HSE06+D3(BJ) gives tantalum sulfide (TaS2) in R-3m a DOS within ~0.4 eV of EF of 0.380 states/eV per atom.

DFT-PBEsol gives Fe2NiAl in F-43m a V/N of 11.3 A^3/atom.

DFT-PBEsol predicts that B4SbAsP2 in Pm ((2+2) SL) has a V/N of 13.5 A^3/atom.

MACE-MPA-0 (machine-learned potential) predicts that silver lead selenide (Ag2PbSe3) in Cmc21 has a V/N of 29.6 A^3/atom.

PBEsol+U predicts that CuO in P42/mmc has a DOS within ~0.4 eV of EF of 0.518 states/eV per atom.

PET-MAD-S 1.6 (machine-learned potential) gives the Pt-Al-Ga compound Pt6AlGa in Fm-3m ((1+1) SL) a formation energy of -0.59 eV per atom.

DFT-PBEsol gives monoclinic wolframite ScNbO4 (remark: doubtful) a harmonic mean of the directional hole effective masses of 2.547 m_e.

PBEsol+D3(BJ) predicts that periclase (MgO) has a speed of sound (longitudinal, polycrystalline) of 9.778 km s⁻¹, a speed of sound (shear waves, polycrystal) of 6.100 km s⁻¹ and a θD from the mean sound velocity of 957.2 K. In the lab, it shows a longitudinal speed of sound of 9.68 km/s (periclase), a transverse speed of sound of 6.01 km/s (periclase, 298 K, isotropic average from elastic moduli) and a Debye temperature of 942 K (from elastic constants, from Voigt-Reuss-Hill speeds of measured elastic constants).

DFT-PBEsol gives Cr2TiTe2Se2 in Cm ((1+1) SL) a DOS within ~0.4 eV of EF of 0.600 states/eV per atom, a spin polarization ratio near the Fermi energy of 30.32 % and a max. atomic spin moment ms of 3.156 Bohr magnetons.

DFT-HSE06 predicts that the Mg-Ta-Pt-Au compound MgTaPtAu in P4/mmm ((2+2) SL) (remark: doubtful: it includes the strain energy of another functional's geometry) has a formation energy of -0.54 eV per atom.

mBEEF predicts that Sc6In2CN in P4/mmm (2 + 2 superlattice) has a DOS within ~0.4 eV of EF of 0.360 states/eV per atom.

DFT-r2SCAN predicts that the Ca-Pt-Al-Cd compound Ca4Pt4AlCd in Pmmm ((1+1) SL) has a crystallographic density Dx of 8.190 g cm⁻³, an average nearest-neighbour interatomic distance of 2.792 Å, a lattice parameter a of 4.293 Å, a unit cell dimension b of 5.793 Å, a unit-cell parameter c of 8.804 Å and a mean separation ⟨d⟩ between aluminum and its 4 closest neighbors of 2.594 Å.